Q: What does DFT (PBEsol) give for Al3Pu in R-3m (+3.6% uniaxial strain along [11-20]) (remark: not the ground state)?
A: The atomic volume is 19 Å³ per atom.

Task: estimate the r2SCAN meta-GGA result for Sc4Ru3Pd in I41/amd.
Answer: atomic volume 17 Å³ per atom

Task: estimate the rev-vdW-DF2 result for Nb2TaTe8W in P-6m2.
Answer: atomic volume 26 Å³ per atom

Q: What does PET-OMat-S (machine-learned potential) give for GeSi2C2Sn in I-4m2?
A: The atomic volume is 16 Å³ per atom.

Task: estimate the r2SCAN meta-GGA result for CaO2Sr in R-3m (-1% biaxial strain in the (0001) plane).
Answer: atomic volume 15 Å³ per atom

Task: estimate the DFT-LDA result for Sc2C (discandium carbide) in P-3m1.
Answer: atomic volume 17 Å³ per atom

Q: What does r2SCAN meta-GGA give for Rb2GeBr2I2 in I4/mmm (-2% biaxial strain in the (001) plane)?
A: The atomic volume is 38 Å³ per atom.

Task: estimate the DFT (PBEsol) result for Ga2HfMgO6 in R3 (+1.5% uniaxial strain along [0001]).
Answer: atomic volume 11 Å³ per atom

Q: What does DFT (PBEsol) give for In3ScZr2 in Cmmm?
A: The atomic volume is 21 Å³ per atom.

Q: What does DFT (PBEsol) give for WSe3O12 in C2 (-2% uniaxial strain along [001])?
A: The atomic volume is 10 Å³ per atom.

Task: estimate the MACE-MPA-0 (machine-learned potential) result for LiNaSSe3V2 in C2/m.
Answer: atomic volume 19 Å³ per atom

Q: What does r2SCAN meta-GGA give for C2GePb2Sn in I-4m2?
A: The atomic volume is 22 Å³ per atom.

In experiments on La3Tl (Pm-3m), the volume is 32.39 Å³/atom (diffraction).
Task: estimate the HISS result for La3Tl in Pm-3m.
Answer: atomic volume 33 Å³ per atom

Task: estimate the PET-MAD-S 1.6 (machine-learned potential) result for MgCuS2 in P3m1.
Answer: atomic volume 20 Å³ per atom

Experiment gives SnCl2 (Pnma) a volume of 26.49 Å³/atom (diffraction).
Q: What does rev-vdW-DF2 give for cotunnite-type tin(II) chloride?
A: The atomic volume is 27 Å³ per atom.

Task: estimate the Stillinger-Weber (force field) result for Cd2S2SeZn in P3m1 (at 4.5 GPa).
Answer: atomic volume 23 Å³ per atom